Calculated properties

formula, symmetry, system, functional, remark, result, experimental value
MnP-type PtSi, -, "(010) surface plane, 7.2 Å slab", r²SCAN, -, WF 4.93 eV, PtSi (Pnma): work function 5.4 eV (300 K)
γ-LiAlO₂, -, "(001) surface plane, 6.3 Å slab", HSE06@PBE, -, calculated E_gap 5.52 eV, -
ordered Cd₀.₅Hg₀.₅Te, "Pmc2₁, no. 26", "(110) surface plane, 11.9 Å slab", PBEsol+D3(BJ), -, ionization energy 5.06 eV, -
Be₃Mn, "Pm3̄m, no. 221", "(111) surface plane, 11.2 Å slab", r²SCAN, -, magnetic moment 0.44 μB/atom, -
In₂SnPb, "I4̄2d, no. 122", -, optB88-vdW, doubtful: it includes the strain energy of another functional's geometry, ΔH_f 0.08 eV/atom, -
ZnO, P42/mnm, -, HSE06@PBE, -, calculated E_g^dir 2.475 eV, ZnO (P63mc): band gap 3.4 eV
K2TaNbO6, Fm-3m, "neutral Ta vacancy, 40-atom cell", SCAN, -, total spin moment per cell 5 μ_B; highest spin moment of any atom 0.523 μ_B, -
VSe2, P-3m1, "sheet, 3 layers", r2SCAN+D3(BJ), -, cleavage energy 0.48 J m-2, -
NbW2SiGe5, Cm, "(010) surface, 9.3 Å film", GGA-PBE, -, calculated E_gap 0.00 eV, -
W₃MoTe₇Se, "Pm, no. 6", -, PBE+D3(BJ), -, "average DOS within approximately ±0.4 eV of the Fermi level 0.308 states/eV per atom; E_mix (ref. W₃MoTe₈ and W₃MoSe₈, both Pm) 18.98 meV/atom", -
α-cristobalite SiO₂, "P4₁2₁2, no. 92", "(100) surface plane, 10.1 Å slab", GGA-PBEsol, -, calculated E_g^dir 2.590 eV, "bulk SiO2 (P42/mnm): optical gap 8.75 eV (single crystal, 290 K, optical absorption threshold)"
PtIr₂PdGe₂Si₂, "Pm, no. 6", -, GGA-PBEsol, -, density ρ 12.27 g/cm^3; average nearest-neighbor distance ⟨d_NN⟩ 2.421 Å; cell length a 5.480 Å; unit-cell parameter b 3.589 Å; c-axis length 6.108 Å; conventional unit-cell parameter β 90.29 deg, -
ordered Hf₀.₅Ti₁.₅N, "Amm2, no. 38", "oxygen on the nitrogen site (O_{N}) (next to 1 Hf and 5 Ti), 1 out of 8", r²SCAN, -, "cell length a 3.084 Å; unit-cell parameter b 7.011 Å; c-axis length 7.253 Å; doped-site bond distance d_avg, averaged over the 6 nearest neighbours 2.120 Å; change in average atomic volume -0.056 %", -
HfSe2, P21/c, "(001) surface, 9.7 Å film", r²SCAN, -, CBM depth below vacuum 4.23 eV, -
alpha-Ga₂O₃, -, -, HSE06@PBE, -, calculated E_gap 4.43 eV, "band gap 5.1 eV (α, corundum)"
ordered Ga₀.₅Al₀.₅N, "P3m1, no. 156", "(112̄0) surface plane, 4.8 Å slab", HSE06@PBE, -, ionization energy 6.33 eV, -
InS, "Pnnm, no. 58", "(010) surface plane, 16.0 Å slab", GGA-PBE, -, WF 4.44 eV, -
Bi8O8TeSe3, C2/m, -, r2SCAN+D4, -, average electron effective mass 0.18 m0, -
TaWN₂, "P6̄m2, no. 187", "oxygen on the nitrogen site (O_{N}), doped with 12.5% oxygen", GGA-PBE, -, average DOS within approximately ±0.4 eV of the Fermi level 0.425 states/eV per atom, -
KLaTiO4, P4/nmm, -, SevenNet-0 (machine-learned potential), -, ΔH_f -3.04 eV/atom, -
Al₇InGa₂As₄Sb₆, "Pm, no. 6", -, GGA-PBEsol, -, average electron effective mass 0.06 m0, -
ZrSSe, "P3m1, no. 156", "two-dimensional crystal, N = 3 layers", SCAN, -, calculated E_gap 0.79 eV, "bulk ZrSSe (alloy, P-3m1): band gap 1.32 eV (optical absorption)"
MnBiInTe4, R3m, -, PBE+D3(BJ), -, magnetic moment 0.66 μB/atom, -
B₂CTe, "P3m1, no. 156", "two-dimensional crystal, N = 2 layers", LDA, -, average DOS within approximately ±0.2 eV of the Fermi level 0.286 states/eV per atom, -